{"compound": "lonsdaleite (C)", "space_group": "P6_3/mmc", "system": "(0001) face, d_slab = 6.2 Å, hydrogen termination", "method": "DFT (LDA)", "ionization potential (IP) [eV]": 3.7}
{"compound": "trigonal AlGaInP3", "space_group": "P3m1", "system": "Si replacing Al (site 1 of 2), 1 out of 6", "method": "DFT-PBE", "remark": "doubtful", "total spin moment per cell [μ_B]": 0.371, "largest atomic spin magnetic moment [μ_B]": 0.050}
{"compound": "Al3Ga3As4Sb2", "space_group": "Cm", "system": "(010) surface, 6.3 Å film", "method": "DFT-PBE", "surface energy per unit area [J/m²]": 0.6}
{"compound": "tetragonal MgF2", "system": "(001) face, 4.5 Å slab", "method": "PET-MAD-S 1.6 (machine-learned potential)", "surface energy per unit area [J/m²]": 1.3}
{"compound": "ZrSi2N4", "space_group": "P21/m", "method": "GFN1-xTB (tight binding)", "calculated electronic band gap [eV]": 1.3}
{"compound": "trigonal PtS2", "space_group": "P-3m1", "system": "freestanding sheet, 3-layer-thick film", "method": "DFT (LDA)", "cleavage energy [J/m²]": 0.3}
{"compound": "tetragonal ordered PbSe0.125S0.375Te0.5", "space_group": "I4/mmm", "method": "DFT-r2SCAN", "volume per atom [Å³/atom]": 31}
{"compound": "orthorhombic SnGeTiSiO8", "space_group": "Imm2", "system": "P replacing O (next to 1 Ge, 1 Si and 1 Ti), 1 out of 24", "method": "RPBE", "remark": "doubtful: it includes the strain energy of another functional's geometry", "energy of substitution [eV]": 5.2}
{"compound": "orthorhombic PbTlI3", "space_group": "Cmcm", "system": "(110) face, 4.4 Å slab", "method": "HSE03", "calculated electronic band gap [eV]": 2.2, "measured": "bulk PbTlI3 (Cmcm): band gap = 2.25 eV (single crystal)"}
{"compound": "W2MoTe2S2Se2", "system": "sheet", "method": "DFT-PBEsol", "calculated electronic band gap [eV]": 1.5}
{"compound": "trigonal Hg2Cd4SSe5", "space_group": "P3m1", "system": "Te replacing Se (site 5 of 5), 1 out of 15", "method": "SCAN", "remark": "doubtful: it includes the strain energy of another functional's geometry", "energy of substitution [eV]": 0.4}
{"compound": "monoclinic AgAuNb2Sc2", "space_group": "Cm", "system": "(010) face, 6.1 Å slab", "method": "DFT-PBE", "work function Φ [eV]": 3.6}
{"compound": "rhombohedral ordered Na0.5Li0.5Ta0.5Nb0.5O3", "space_group": "R3", "method": "SevenNet-0 (machine-learned potential)", "volume per atom [Å³/atom]": 12}
{"compound": "trigonal AlIn2P2As", "space_group": "P3m1", "system": "(11-20) face, 8.3 Å slab", "method": "DFT (LDA)", "ionization potential (IP) [eV]": 5.4}
{"compound": "orthorhombic Li2SiO3", "space_group": "Cmc2_1", "system": "neutral antisite Li on the Si sublattice, relative to the pure elements, supercell of 48 atoms", "method": "DFT (LDA)", "ΔE_f [eV]": 10.6}
{"compound": "orthorhombic SnAg3", "space_group": "Pmmn", "system": "(100) face, 4.8 Å slab", "method": "DFT-PBEsol", "work function Φ [eV]": 4.4}
{"compound": "BaLiTeF", "space_group": "P4/nmm", "system": "(100) surface, 4.5 Å film", "method": "DFT-PBE", "remark": "doubtful: it includes the strain energy of another functional's geometry", "surface energy per unit area [J/m²]": 0.5}
{"compound": "tetragonal ordered Zn0.5Cd0.5In2O4", "space_group": "I-4m2", "system": "Ga replacing In, 1 out of 8", "method": "DFT-r2SCAN", "remark": "doubtful", "energy of substitution [eV]": -0.5}
{"compound": "orthorhombic AlGa2As3", "space_group": "Imm2", "system": "(010) face, 12.1 Å slab", "method": "DFT-PBEsol", "EA [eV]": 4.3}
{"compound": "TiPt2S2Se4", "space_group": "Cm", "system": "sheet, 2 layers", "method": "PBE+D3(BJ)", "hole conductivity effective mass (directional harmonic mean) [mₑ]": 0.408}
{"compound": "c-BN", "system": "(110) face, 9.0 Å slab", "method": "DFT-PBE", "EA [eV]": 4.3, "measured": "BN (cubic, F-43m): electron affinity = -0.3 eV"}
{"compound": "tetragonal ordered PbZr0.5Ti0.5O3", "space_group": "I4mm", "system": "F replacing O (site 2 of 3), with 16.7% fluorine", "method": "DFT (LDA)", "remark": "doubtful: the moment doesn't fit the electron count, so bands are partly filled on this k-mesh", "total spin moment per cell [μ_B]": 0.804, "largest atomic spin magnetic moment [μ_B]": 0.682}
{"compound": "cubic CdO", "space_group": "Fm-3m", "system": "neutral Cd-site vacancy, O-rich environment, 32 atoms per supercell", "method": "DFT-PBE", "ΔE_f [eV]": 1.6}
{"compound": "hexagonal Co6ZrSi2Ge4", "space_group": "P-6m2", "method": "DFT (LDA)", "mass per unit volume [g/cm3]": 8.370, "mean nearest-neighbour distance [Å]": 2.377, "cell length a [Å]": 4.908, "c lattice constant [Å]": 7.527, "average bond length from Ge to its 6 closest atoms [Å]": 2.439, "average bond length from Si to its 6 closest atoms [Å]": 2.355}
{"compound": "rhombohedral ordered YSc0.5In0.5N2", "space_group": "R3m", "method": "DFT (LDA)", "hole conductivity effective mass (directional harmonic mean) [mₑ]": 0.422}
{"compound": "rhombohedral Cu3TeS3Cl", "space_group": "R3m", "system": "ε_biaxial = +0.8%, strain plane (0001)", "method": "DFT-PBE", "calculated max. energy gap near E_F [eV]": 0.654, "calculated highest occupied to lowest unoccupied eigenvalue gap [eV]": 0.654}
{"compound": "MgAu2Al", "space_group": "P63/mmc", "system": "Ga substituting for Al, 1 in 8", "method": "DFT-PBE", "DOS near E_F (about ±0.4 eV) [states/eV per atom]": 0.227}
{"compound": "IrNiGeSi", "space_group": "Pmm2", "system": "(110) surface, 4.5 Å film", "method": "DFT (LDA)", "remark": "doubtful: it includes the strain energy of another functional's geometry", "surface energy per unit area [J/m²]": 1.4}
{"compound": "tetragonal WCaO4", "space_group": "I4_1/a", "system": "(001) face, 5.8 Å slab", "method": "DFT-PBEsol", "EA [eV]": 3.2}
{"compound": "Ag2GeS3", "space_group": "Cmc21", "system": "(100) surface, 5.8 Å film", "method": "LAK", "EA [eV]": 3.8}
{"compound": "hexagonal MoNbN2", "space_group": "P-6m2", "system": "(11-20) face, 7.3 Å slab", "method": "DFT-PBEsol", "work function Φ [eV]": 4.1}
{"compound": "GaZnNi2", "system": "(110) slab, approximately 8 Å thick, with Pb on the outermost Ga sites", "method": "DFT-r2SCAN", "calculated electronic band gap [eV]": 0.0}